Q: What does DFT-PBE give for CsTl in I4/mmm, no. 139?
A: The volume is 52.9 Å³ per atom.

Measurements on CaCu3Mn4O12 (Im-3) find a volume of 9.49 Å³/atom (diffraction).
Task: estimate the r²SCAN+U result for A-site-ordered perovskite CaCu₃Mn₄O₁₂.
Answer: volume 9.3 Å³ per atom

Task: estimate the DFT (r2SCAN) result for ordered Zr₀.₅Ti₀.₅Ni₃ in P6₃/mmc, no. 194.
Answer: volume 12.1 Å³ per atom

Task: estimate the DFT (r2SCAN) result for Ba₆V₂O₁₁ in Pm, no. 6.
Answer: volume 16.8 Å³ per atom

In experiments on LiBF4 (P3121), the volume is 12.67 Å³/atom (200 K, diffraction).
Q: What does DFT-PBE give for LiBF₄ in I4₁/amd, no. 141?
A: The volume is 10.8 Å³ per atom.

In the lab, Cs3W2Cl9 (P63/mmc) shows a volume of 28.83 Å³/atom (diffraction).
Q: What does r²SCAN+U give for Cs3W2Cl9 in R3m?
A: The volume is 30.6 Å³ per atom.

Task: estimate the rev-vdW-DF2 result for TlCl₂ in I4₁/a, no. 88.
Answer: volume 31.5 Å³ per atom

Q: What does HSE06+D3 give for LaBiO2Se in Cmcm?
A: The volume is 18.4 Å³ per atom.

Q: What does DFT (r2SCAN) give for RbK₃Pt₂C₄ in P6₃mc, no. 186?
A: The volume is 24.3 Å³ per atom.

Task: estimate the DFT (r2SCAN) result for Sc₅Ga₃ in C2/m, no. 12.
Answer: volume 20.9 Å³ per atom

Q: What does DFT-PBE give for Ba₂Pt in Pnnm, no. 58?
A: The volume is 43.9 Å³ per atom.

Q: What does DFT (r2SCAN) give for NaCaZr₂F₁₁ in Cm, no. 8?
A: The volume is 15.6 Å³ per atom.

Experiment gives Bi4Si3O12 (I-43d) a volume of 14.28 Å³/atom (diffraction).
Q: What does DFT (r2SCAN) give for Bi₄Si₃O₁₂ in I-43m, no. 217?
A: The volume is 13.3 Å³ per atom.

Q: What does vdW-DF-cx give for ordered SnSe₀.₅S₀.₅ in P2₁/m, no. 11?
A: The volume is 25.0 Å³ per atom.

Q: What does DFT-PBE give for RhRuS₃ in R32, no. 155?
A: The volume is 16.5 Å³ per atom.

Task: estimate the DFT (r2SCAN) result for VGeSi in P3₂12, no. 153.
Answer: volume 13.4 Å³ per atom